{"compound": "hexagonal Co2Rh(21-30)", "space_group": "P6_3/mmc", "method": "r²SCAN", "γ_surf [J/m2]": 2.45}
{"compound": "orthorhombic ordered Cs0.5Rb0.5Cu2F6(112)", "space_group": "Pmn2_1", "method": "r²SCAN+rVV10", "remark": "may be polar", "γ_surf [J/m2]": 0.66}
{"compound": "Y3Rh2Sb3", "space_group": "Cmcm", "system": "(010) surface", "method": "r²SCAN", "γ_surf [J/m2]": 0.76}
{"compound": "Mn2HgCd", "space_group": "Fm-3m", "method": "r²SCAN", "cell volume per atom [A^3/atom]": 18.0}
{"compound": "NiMn2O4", "space_group": "P2/m", "method": "r²SCAN+U", "cell volume per atom [A^3/atom]": 10.9, "observed": "NiMn2O4 (Fd-3m): volume = 10.77 Å³/atom (diffraction)"}
{"compound": "YPaIr", "space_group": "Pnma", "method": "r²SCAN", "ΔH_f [eV atom⁻¹]": -0.70}
{"compound": "monoclinic CuSc2O4", "space_group": "C2/c", "method": "r²SCAN+rVV10", "cell volume per atom [A^3/atom]": 12.1}
{"compound": "cubic Ti3CoB", "space_group": "Pm-3m", "method": "r²SCAN", "crystallographic density D_x [g/cc]": 4.71, "E_hull (compound itself excluded from the hull) [meV atom⁻¹]": 516, "cohesive energy of the solid [eV atom⁻¹]": 5.00, "density of states at the Fermi energy [per eV per atom]": 0.77}
{"compound": "Ac5Rh2", "space_group": "C2/c", "method": "r²SCAN+DMFT at 600 K with a fixed double counting", "magnetic-ion character at the poorer band edge in DMFT, set to 0 if gapless or if a wide band determines the gap [%]": 0.00}
{"compound": "orthorhombic SmAgUO5", "space_group": "Pca2_1", "method": "r²SCAN", "remark": "4f moments left out", "total magnetic moment per atom [μ_B/atom]": 0.00}
{"compound": "orthorhombic ordered Zr0.75Ti0.25B2", "space_group": "Fmmm", "method": "r²SCAN", "crystallographic density D_x [g/cc]": 5.71, "E_hull (compound itself excluded from the hull) [meV atom⁻¹]": 32, "cohesive energy of the solid [eV atom⁻¹]": 6.98, "density of states at the Fermi energy [per eV per atom]": 0.10}
{"compound": "tetragonal IrO2", "space_group": "P4_2/mnm", "method": "r²SCAN+rVV10", "cell volume per atom [A^3/atom]": 10.5, "observed": "volume = 10.68 Å³/atom (diffraction)"}
{"compound": "Ti4O5", "space_group": "I4/m", "method": "r²SCAN+U", "crystallographic density D_x [g/cc]": 4.74, "E_hull (compound itself excluded from the hull) [meV atom⁻¹]": 10}
{"compound": "CaMgPb", "space_group": "P4/nmm", "system": "(001) surface", "method": "r²SCAN", "WF [eV]": 2.24}
{"compound": "tetragonal NbMn2", "space_group": "I4/mmm", "method": "r²SCAN+rVV10", "total magnetic moment per atom [μ_B/atom]": 0.00}
{"compound": "tetragonal La2CoSb4", "space_group": "P-4m2", "system": "double counting: fixed, kelvin: 600", "method": "PBEsol+DMFT at 600 K with a fixed double counting", "magnetic-ion character at the poorer band edge in DMFT, set to 0 if gapless or if a wide band determines the gap [%]": 0.00}